DFT results

| Crystal | Space group | System | Functional | Atomic volume [A^3/atom] | experiment |
|---|---|---|---|---|---|
| Cs3TaO8 (cesium tantalum oxide) | I-42m, tetragonal | - | LDA | 17.3 | - |
| CuNiGe3O8 | Cm, monoclinic | -2.25% isotropic strain within the (100) plane | HISS | 9.8 | - |
| ordered Zn0.5Cd0.5Se | P3m1, trigonal | superlattice, 2/2 stacking | r²SCAN+D4 | 25.4 | - |
| Au2PdZn intermetallic | P4/mmm, tetragonal | - | PBEsol | 15.4 | - |
| BaSiF | R-3m | - | r2SCAN | 23.0 | - |
| C49 ZrSi2 | - | - | HSE06 | 16.5 | volume = 16.71 Å³/atom (diffraction) |
| AgBiOSe | P4/nmm, tetragonal | +1.5% isotropic strain within the (110) plane | PBEsol | 18.9 | - |
| Mg8Cu2AlZn intermetallic | P422, tetragonal | [001] axis strained uniaxially by +0.5% | HSE06 | 19.4 | - |
| V3Cu intermetallic | Cmmm, orthorhombic | 20 GPa | r2SCAN | 11.7 | - |
| TaW2Ti intermetallic | C2/m, monoclinic | - | HSE06 | 16.4 | - |
| Hf2CrAuC | P4/mmm | at 4 GPa | PBEsol | 14.9 | - |
| Ti6O | P-31m | +2% uniaxial strain along [11-20] | CHGNet 0.3.0 (machine-learned potential) | 15.5 | unstrained Ti6O (P-31m): volume = 15.43 Å³/atom (diffraction) |